DFT results

Formula & Space group & Case & Functional & Calculated energy gap [eV] & experiment \\
\hline
hexagonal MoSn3W4S16 & P-6m2, No. 187 & - & PBE & 0.00 & - \\
rhombohedral AlGa2ScO6 & R3, No. 146 & - & PBEsol & 3.92 & - \\
In2ScAlN4 & Cm & - & HSEsol & 2.10 & - \\
InAl2P3 & P3m1 & (11-20) surface, 4.0 Å film & PBEsol+D3(BJ) & 2.19 & - \\
(010)-oriented orthorhombic SnGeO4 surface & Cmmm, No. 65 & slab thickness = 9.8 Å & HSE06@PBE & 2.44 & - \\
alpha-cristobalite SiO2 & P41212 & (100) surface, 7.6 Å film & LDA & 5.76 & bulk SiO2 (phase not stated): band gap = 8.8 eV (approximate value) \\
(001)-oriented monoclinic NbGaO4 surface & C2/m, No. 12 & slab thickness = 18.9 Å & r2SCAN & 3.73 & - \\
(110)-oriented orthorhombic LaSO surface & Cmce, No. 64 & slab thickness = 10.7 Å & HSE06@PBE & 2.89 & bulk LaSO (Cmce): band gap = 2.56 eV (powder, diffuse reflectance) \\
monoclinic Bi4Sb4S6Te3Se3 & Pm, No. 6 & - & HSE06@PBE & 0.55 & - \\
monoclinic W2SSe2Te & Cm, No. 8 & - & HSE06@PBE & 1.25 & - \\
(11-20)-oriented wurtzite GaP surface & P63mc, No. 186 & slab thickness = 11.5 Å & GLLB-SC & 2.53 & GaP (P63mc): band gap = 2.19 eV (nanostructure, film, 10 K, photoluminescence excitation) \\
(100)-oriented orthorhombic LiSiNO surface & Pca21, No. 29 & slab thickness = 7.8 Å & HSE06@PBE & 5.01 & - \\